GeSi2N4 (space group R3m) by MACE-MPA-0 (machine-learned potential) => atomic volume 9.0 A^3/atom
TaVS5 (space group I4mm), at 3 GPa by LDA => atomic volume 28.1 A^3/atom
ordered Sn0.5Ge0.5O, two-dimensional structure, +2.4% uniaxial strain along a shortest lattice vector, other dimensions held by HSEsol => EA 2.34 eV
MgCdZnTe3 (space group P3m1) by PBE+D3 => density of states within about 0.2 eV of the Fermi energy 0.340 states/eV per atom
CuHf (space group Pm-3m) by PBEsol (remark: doubtful) => net magnetization 0.19 μB/atom
ordered In0.5Ga0.5P0.5As0.5 (space group Cm) by r2SCAN+D3(BJ) => atomic volume 23.8 A^3/atom
cubic strontium fluoride (space group Fm-3m) by PBEsol => computed direct band gap 6.971 eV
HgCl2, sheet, on the lattice of CdCl2 by r2SCAN => EA 4.82 eV
NbTi3O8 (space group C2/m), -3% biaxial strain in the (001) plane by PET-OMat-S (machine-learned potential) => ΔE vs. the undeformed cell 18.58 meV/atom, direction-averaged in-plane stress σ_ip (positive for tension) -8.885 GPa
In2GaSb2As (space group Imm2) by r2SCAN => atomic volume 30.8 A^3/atom
BTaC2 (space group R3m) by r2SCAN => computed energy band gap 0.16 eV
B1 indium nitride by GFN1-xTB (tight binding) (remark: without LO-TO splitting) => highest phonon wavenumber at q = 0 (without LO–TO splitting) 256 cm^-1; vs experiment: InN (F-43m): highest zone-centre phonon 457 cm⁻¹ (film, Raman scattering)
ordered Hg0.25Zn0.75S (space group P3m1), -0.75% biaxial strain in the (0001) plane by PBE (remark: without LO-TO splitting) => highest phonon wavenumber at q = 0 (without LO–TO splitting) 324 cm^-1
AlGaSb2 (space group P-4m2) by PET-OMAD-S (machine-learned potential) (remark: without LO-TO splitting) => highest phonon wavenumber at q = 0 (without LO–TO splitting) 322 cm^-1
hcp scandium (space group P6_3/mmc) by r2SCAN => atomic volume 25.0 A^3/atom; vs experiment: volume 25.00 Å³/atom (diffraction)
ScInGa2O6 (space group P-3m1), -3% biaxial strain in the (10-10) plane by PBE => atomic volume 11.4 A^3/atom
MgMnV4O8 (space group Imm2) by PBE+U => formation enthalpy -2.53 eV per atom
HfSnTe4 (space group P3m1) by r2SCAN => density of states within about 0.2 eV of the Fermi energy 0.271 states/eV per atom
ordered Hf0.5Zr0.5O2 (space group Pc), -2% biaxial strain in the (100) plane by PBEsol (remark: doubtful) => directionally averaged hole effective mass (harmonic mean) 2.696 mₑ
double perovskite tricalcium tungstate, +1.6% biaxial strain in the (001) plane by HSE06@PBE => computed energy band gap 4.90 eV; vs experiment: unstrained Ca3WO6 (P21/c): band gap 3.6 eV (powder, diffuse reflectance)
Li6CS (space group P-6m2) by SevenNet-l3i5 (machine-learned potential) => minimum optical phonon frequency ω_min at the Γ point (imaginary modes negative) 100.9 cm^-1
TbIrSi2 (space group Immm), -3% uniaxial strain along [100] by PET-OMat-S (machine-learned potential) => atomic volume 17.7 A^3/atom
ordered W0.875Mo0.125 (space group C2/m), +2.4% biaxial strain in the (001) plane by PET-OMAD-S (machine-learned potential) => ΔE vs. the undeformed cell 24.47 meV/atom, direction-averaged in-plane stress σ_ip (positive for tension) 10.27 GPa
zirconium diarsenide (space group Pnma), +2.25% shear strain between [100] and [010] by PBE => density of states within about 0.4 eV of the Fermi energy 0.197 states/eV per atom, ΔE vs. the undeformed cell 3.114 meV/atom, shearing stress (τ) 2.264 GPa